MoP3O9 (Cc): calculated and measured properties

### Volume
| source | value | notes |
|---|---|---|
| lab | 12.89 Å³/atom | diffraction |
| r²SCAN+U | 13.12 Å³/atom | calculated |